First-principles data

Calculations on Ru substituting for Mo in Mo (space group Im-3m) (1 in 32) with PBEsol yield a DOS near E_F (about ±0.4 eV) of 0.724 states/eV per atom.

With PBEsol, we obtain for scandium(III) oxide(0001) surface (space group #167) (4.7 Å thin film) a calculated direct gap E_g,dir of 2.974 eV. In the lab, bulk Sc2O3 (Ia-3) shows a band gap of 6.0 eV (approximate).

Calculations on Na2TaNbO6 (space group #83) with PBEsol yield a mean clamped-ion dielectric constant of 5.785.

Calculations on PtPdGe2(010) surface (space group #26) (12.5 Å thin film) with WC (remark: doubtful: it includes the strain energy of another functional's geometry) yield an E_surf of 1.89 J/m^2.

With PBE+U, we obtain for the point defect Zn_Ni (site 1 of 2) in InSbNi2O6 (space group #146) (25% Zn doping) (remark: not the ground state) a net spin magnetisation per cell of 6 μ_B and a highest spin moment of any atom of 1.805 μ_B.

With r²SCAN, we obtain for the neutral point defect V_Se in a sheet of InGaSSe (cell size N_atoms = 36) a height difference Δz between the highest and lowest atoms of 5.199 angstrom, an average outward movement of the atoms coordinating the defect site of -0.234 angstrom and a largest atomic shift in the host crystal of 0.279 angstrom.

Calculations on ordered InP0.5Sb0.5(11-20) surface (space group #160) (8.8 Å thin film) with PBE yield an electron affinity χ of 3.89 eV.

Calculations on a sheet of SnPb3TeSSe2 with PBE yield a maximum phonon frequency at Γ (simulation cell) of 233.8 cm^-1 and an E_mix (reference: SnPb3S2Se2 and SnPb3Te2Se2 sheets of the same type) of -5.255 meV atom⁻¹.

Calculations on Ca6AuMg(100) surface (space group #12) (11.8 Å thin film) with PBE yield a DOS near E_F (about ±0.2 eV) of 1.022 states/eV per atom.

Calculations on Cs3RbBa4I12 (space group #6) with PET-MAD-S 1.6 (machine-learned potential) yield a K_0 of 12 GPa.

With LDA, we obtain for a 2D sheet of In2GaTe4 (space group #156) (1-layer slab) a heat of formation of -0.16 eV per atom.

With PW91, we obtain for the neutral point defect V_Al (site 2 of 3) in ordered Ga0.5Al0.5P (space group #156) (36-atom supercell, elemental reference states) (remark: doubtful: it includes the strain energy of another functional's geometry) a formation energy E_f of 4.83 eV.

With GLLB-SC, we obtain for a 2D sheet of HfSSe (space group #10) (1-layer slab) a CBM effective mass of 0.38 m₀.

With PBE, we obtain for the neutral point defect Hf_Ta in HfTaCr4N6 (space group #156) (cell size N_atoms = 48) (remark: not the ground state) an average outward movement of the atoms coordinating the defect site of 0.027 angstrom and a largest atomic shift in the host crystal of 0.029 angstrom.

Calculations on the neutral point defect V_Zn (site 2 of 6) in Zn6S5Se (space group #156) (cell size N_atoms = 36) with PBEsol yield an average outward movement of the atoms coordinating the defect site of -0.195 angstrom and a largest atomic shift in the host crystal of 0.222 angstrom.

With PBE, we obtain for the point defect Mn_Cu in stannite-type Cu2HgSnSe4 (25% Mn doping) (remark: doubtful: the moment doesn't fit the electron count, so bands are partly filled on this k-mesh) a net spin magnetisation per cell of 4.313 μ_B and a highest spin moment of any atom of 3.978 μ_B.

With MEAM (force field), we obtain for Fe2Co3Ni3 (space group Pmmm) an average volume per atom of 11.3 Å³ per atom.

With PBE+D3(BJ), we obtain for hcp potassium metal(0001) surface (space group #194) (11.7 Å thin film) a calculated E_g of 0.00 eV. When bulk K (phase not stated) is measured, the band gap is 0 eV (a metal, no gap).

Calculations on ordered Sc0.5Ga0.5N(11-20) surface (space group #156) (6.8 Å thin film) with PBE yield an E_surf of 1.29 J/m^2.

Calculations on a 2D sheet of ordered W0.5Mo0.5Te2 (space group #51) (2L) with vdW-DF yield an electron affinity χ of 3.95 eV.

Calculations on the point defect Se_S in lanthanum copper oxysulfide (space group #129) (on 1 of 8 sublattice sites) with HSEsol yield a calculated width of the largest electronic gap close to E_F of 2.778 eV and a calculated HOMO-LUMO gap of 2.778 eV. Measurements on undoped LaCuOS (P4/nmm) find a band gap of 3.1 eV.

With PBEsol, we obtain for Sc2InAl2N5 (space group R-3m) a lattice constant a of 3.089 angstrom and a c of 37.55 angstrom.

With PBE, we obtain for the (110) surface of RuCoAl2 (space group P4/mmm) (6.2 Å film) (remark: doubtful: it includes the strain energy of another functional's geometry) an E_surf of 2.18 J/m^2.

With r2SCAN+D3(BJ), we obtain for a 2D sheet of thorium tritelluride (space group #11) (2L) a CBM effective mass of 0.29 m₀.

With LDA, we obtain for In2GaAlSb2As2 (space group #25) an average volume per atom of 27.8 Å³ per atom.

Calculations on magnesium sulphide(10-10) surface (space group #186) (7.0 Å thin film) with HSE06@PBE yield an electron affinity χ of 3.59 eV.

With r²SCAN, we obtain for the point defect In_Tl in hcp thallium metal (on 1 of 36 sublattice sites) a DOS near E_F (about ±0.4 eV) of 0.413 states/eV per atom.

Calculations on the point defect As_S (site 3 of 3) in Hf2ZrS3Se3 (space group #156) (on 1 of 12 sublattice sites) with PBE+D3(BJ) yield a ΔE_sub of 2.70 eV.

With PBEsol, we obtain for a neutral Zn vacancy in Zn2Cd3S4Te (space group I-4m2) (30-atom cell) (remark: doubtful) a net spin magnetisation per cell of 0.260 μ_B and a highest spin moment of any atom of 0.030 μ_B.

With LDA, we obtain for calcium hydride chloride (space group #194) a calculated width of the largest electronic gap close to E_F of 3.369 eV and a calculated HOMO-LUMO gap of 3.369 eV.

With EAM (force field), we obtain for the (11-20) surface of NiFe (space group P-6m2) (7.5 Å film) an E_surf of 1.82 J/m^2.

With PBEsol, we obtain for 4H-carborundum(10-10) surface (slab thickness 10.7 Å, H-passivated) a calculated direct gap E_g,dir of 2.450 eV. Experiment gives bulk SiC (3C, F-43m) a smallest direct gap of 5.8 eV (X5v-X1c critical point transition, assigned with band calculation, reflectivity).